B2 LaCd: calculated and measured properties

Volume. Experiment gives 29.89 Å³/atom (diffraction) and 29.66 Å³/atom (diffraction). Calculations give 30.38 Å³/atom with r2SCAN+SOC, 30.78 Å³/atom with HSE06, 29.04 Å³/atom with PET-OMAD-S (machine-learned potential), 29.65 Å³/atom with rev-vdW-DF2, 31.38 Å³/atom with vdW-DF, 31.17 Å³/atom with BEEF-vdW, 28.51 Å³/atom with WC, 30.37 Å³/atom with r2SCAN, 29.66 Å³/atom with optB88-vdW, 29.93 Å³/atom with r2SCAN+rVV10, 27.73 Å³/atom with LDA, 28.81 Å³/atom with PBEsol, 30.62 Å³/atom with PBE and 30.52 Å³/atom with PET-OMat-S (machine-learned potential).

Lattice constant a. Experiment gives 3.91 Å (CsCl type (B2)), 3.9 Å (B2 (CsCl type)), 3.908 Å (cubic) and 3.904 Å (CsCl type, 298 K). Calculations give 3.861 Å with PBEsol and 3.933 Å with r2SCAN.